rhombohedral perovskite BiAlO3 by HSE06 -> formation energy -2.1 eV per atom
Bi4Ti3O12 (Cc) by G0W0 with spin-orbit coupling -> calculated band gap 3.7 eV; vs measured: Bi4Ti3O12 (phase not stated): band gap = 3.1 eV
CaCu2Si (P63/mmc) by r2SCAN -> phonon-limited resistivity at 300 K along the best direction in r2SCAN 9.05 μΩ cm, ratio of the highest to the lowest resistivity by direction in r2SCAN 4.22, phonon-limited resistivity at 77 K by Ziman's formula 1.97 μΩ cm, rise of the phonon-limited resistivity with temperature at 300 K in r2SCAN 0.363 % per K, Drude lifetime of the electrons at 300 K in r2SCAN 13.4 fs, plasma energy in r2SCAN 5.48 eV
K3HBr2 (P-3m1) by HSE06 -> calculated least direct gap 5.06 eV
orthorhombic BiNbO4 (Cmc21, orthorhombic) by HSE06 -> electronic permittivity 5.32, lowest optical vibration at Γ -110 cm⁻¹, highest vibration at Γ, with the longitudinal shift 974 cm⁻¹
tetragonal MgAl2GeAs4 (I-42m, tetragonal) by r²SCAN+rVV10 -> magnetic moment 0.0 μB per atom
orthorhombic LiCl (Pnma, orthorhombic) by r2SCAN -> reflectance at 58.4 nm by TDDFT 5.3 %, reflectance at 30.4 nm by TDDFT 0.17 %, depth of absorption at 58.4 nm by TDDFT 16.5 nm, depth of absorption at 30.4 nm by TDDFT 531.6 nm, depth of absorption at 30.4 nm over that at 58.4 nm 32.2
rhombohedral CsHfS2 (R-3m, rhombohedral), wavelength: 633, thickness: 10 by PBE, from the optical spectrum -> plasma energy of the free electrons 3.65 eV
hexagonal SrNiP (P63/mmc, hexagonal) by r2SCAN -> spin polarisation of the current, negative for the minority spin 0.0 %
tetragonal ThW2O8 (I4/m, tetragonal) by HSE06 -> calculated least direct gap 5.62 eV
Ru2AuAl3 (P4/mmm) by r2SCAN -> density 9.47 g/cm³, energy above competing phases 9 meV/atom, cohesive energy 5.16 eV/atom, states at Fermi level 0.21 per eV per atom
CaGa2O2Se2 (P-3m1) by HSE06 -> calculated least direct gap 3.43 eV
monoclinic ScSn2SbO8 (P2, monoclinic) by r2SCAN -> calculated band gap 2.7 eV
rhombohedral HgTi2Si2N5 (R-3m, rhombohedral), wavelength: 633, thickness: 10 by PBEsol -> chroma C* 34, share of sunlight that a flat surface absorbs 50 %, share of daylight that a film 10 nm thick passes 72 %, width of the hyperbolic range of photon energy 1.22 eV
monoclinic KSn2S4 (C2/m, monoclinic) by r2SCAN -> volume 27 Å³ per atom
rhombohedral YSiTe3 (R-3, rhombohedral) by r²SCAN+rVV10 -> calculated band gap 1.2 eV
ScCoB4 (Pbam) by a learned potential, quasi-harmonic to first order, on a structure that the potential relaxed and DFT didn't -> thermal expansion along c at 300 K by a learned potential 10.2 10⁻⁶/K
cubic MgRh2Sn (Fm-3m, cubic) by PBEsol -> phonon-limited resistivity at 300 K along the best direction 7.69 μΩ cm, ratio of the highest to the lowest resistivity by direction 1.00, phonon-limited resistivity at 77 K by Ziman's formula 1.23 μΩ cm, rise of the phonon-limited resistivity with temperature at 300 K 0.36 % per K, Drude lifetime of the electrons at 300 K 29.4 fs, plasma energy in PBEsol 4.65 eV
monoclinic SnSO4 (P21/m, monoclinic) by r²SCAN+rVV10 -> volume 15 Å³ per atom; vs measured: SnSO4 (Pnma): volume = 13.87 Å³/atom (diffraction)
RbYRh4O8 (P-1), temperature: 300 by Boltzmann equation in PET-MAD, on a structure that the potential relaxed and DFT didn't -> share of the lattice thermal conductivity that is tunnelling between modes at 300 K by the Boltzmann equation in a learned potential 5 %, share of the heat-carrying phonons' scattering that is by four-phonon collisions at 300 K by the Boltzmann equation in a learned potential 4 %, free path beyond which half of the heat is carried at 300 K by the Boltzmann equation in a learned potential 15.2 nm
YSbI6 (P312) by PBE+D3 -> calculated least direct gap 2.39 eV
LiSrP (Pnma) by r²SCAN+rVV10 -> static dielectric constant 17
cubic LaB6 (Pm-3m, cubic) by r²SCAN, Reuss's bound at 300 K -> Reuss bulk modulus at 300 K by r2SCAN 173 GPa; vs measured: bulk modulus = 173 GPa (CaB6 type)
parkerite-type Pd3Bi2Se2 by r²SCAN+rVV10 -> magnetic moment 0.0 μB per atom
hexagonal Sr3MnN3 (P63/m, hexagonal) by r2SCAN -> largest atomic moment 1.29 μB, size of the spin polarisation at Fermi level 99 %
BeCN2 (I-4m2), gap: HSE06, wavelength: 589, thickness: 500 by an independent-particle absorption spectrum (r²SCAN, shifted to HSE06's gap) -> calculated height of the onset of absorption above the band gap 0.98 eV, spread of the onset of absorption between polarisations 0.43 eV, absorption coefficient at 589 nm 0.00 per μm, limiting solar efficiency of a film 500 nm thick 0.0 %
rhombohedral NaCaI3 (R3c, rhombohedral) by r²SCAN+rVV10, averaged at 300 K -> mean hole mass 1.87 mₑ
orthorhombic Rb7CaLu6F27 (Immm, orthorhombic) by r2SCAN -> volume 20 Å³ per atom
orthorhombic NaCu2NbS4 (Ama2, orthorhombic) by DD-r²SCANH with spin-orbit coupling -> excess of the least direct gap over the band gap by DD-r2SCANH 0.05 eV
rhombohedral KF3 (R-3m, rhombohedral) by HSE06, of the electrons alone, at long wavelengths -> birefringence 0.457, refractive index 1.396
Tl2HfSe3 (C2/m) by r²SCAN+rVV10 -> magnetic moment 0.0 μB per atom
Si(CN2)2 (Pn-3m) by r²SCAN+D4 -> magnetic moment 0.0 μB per atom